Simulation summary

## rhodium germanide RhGe (Pnma)
DFT-LDA results
calculated band gap E_g: 0.00 eV
experimental value: band gap 0 eV (B31 (MnP type), a metal, no gap)

## V2Ta3Nb2C7 (R3m)
PET-OMAD-S (machine-learned potential) results
Hill shear modulus: 162.6 GPa
Young's modulus E in the Hill approximation: 411.4 GPa
stiffness matrix element C11: 501.0 GPa
stiffness matrix element C12: 172.0 GPa
stiffness matrix element C13: 208.4 GPa
stiffness matrix element C33: 448.9 GPa

## Ag2SbAsSe2 (Pmn21)
PET-OMAD-S (machine-learned potential) results
ΔH_f: -0.03 eV atom⁻¹

## zirconium nickel silicide Zr2NiSi3 (Fmmm), V(Si)^× defect (site 2 of 2), 24-atom supercell, referenced to the pure elements
PET-OMat-S (machine-learned potential) results
defect formation energy: 1.56 eV

## Hf2N2O(010) slab (P21/m), 5.1 Å thick film
r2SCAN meta-GGA results
ionization potential (IP): 4.07 eV

## intermetallic ScCu5 (P6/mmm), Pd(Cu) defect (6-fold site), Pd doping level: 3.33%
r2SCAN meta-GGA results
DOS within ~0.4 eV of E_F: 0.522 states/eV per atom

## niobium silicide Nb6Si5 (C2/c)
r2SCAN meta-GGA results
a: 9.477 angstrom
unit-cell parameter b: 16.79 angstrom
cell parameter along the c axis: 5.192 angstrom

## lanthanum platinum germanide LaPtGe2 (P21/m)
r2SCAN meta-GGA results
a: 4.427 angstrom
unit-cell parameter b: 4.427 angstrom
cell parameter along the c axis: 8.920 angstrom

## INZn2 (Pnma), Br(I) defect, substitution level 1/8
DD-r²SCANH results
calculated largest gap near E_F: 3.348 eV
calculated HOMO-LUMO energy gap ΔE_HL: 3.348 eV

## intermetallic VPd5(010) slab (Cmmm), 17.1 Å thick film
r²SCAN+rVV10 results
DOS within ~0.2 eV of E_F: 0.970 states/eV per atom
electron spin polarization in an energy window around E_F: 40.09 %
maximum local spin moment: 1.550 μB

## barium selenide BaSe3 (Cmcm), (001)-oriented surface, 11.7 Å thick film
HSE06 hybrid DFT results
calculated band gap E_g: 1.51 eV
experimental value: bulk BaSe3 (P-421m): band gap 1.6 eV (powder, optical absorption edge)

## intermetallic PdNi4Cu3 (P2/c)
r2SCAN meta-GGA results
DOS within ~0.4 eV of E_F: 0.868 states/eV per atom
electron spin polarization in an energy window around E_F: -62.63 %
maximum local spin moment: 0.718 μB

## francium niobium bromide Fr2NbBr6 (Fm-3m), (110)-oriented surface, 3.8 Å thick film
DFT (PBEsol) results
workfunction: 4.06 eV

## InGa4As5 (I-4m2)
SevenNet-l3i5 (machine-learned potential) results
bulk modulus B: 57 GPa

## intermetallic Rh7Pt (Fm-3m), Pd(Pt) defect, substitution level 1/4
DFT (PBEsol) results
DOS within ~0.4 eV of E_F: 1.394 states/eV per atom

## vysotskite (PdS), N(S) defect, substitution level 1/16
r²SCAN+D3(BJ)-ATM results
substitution energy E_sub: 3.60 eV